Benchmark for Gd2CoSi2 (C2/m)

Volume. Calculations give 19.48 Å³/atom with PBE+U and 19.34 Å³/atom with DFT (r2SCAN). In the lab it is 19.35 Å³/atom (diffraction).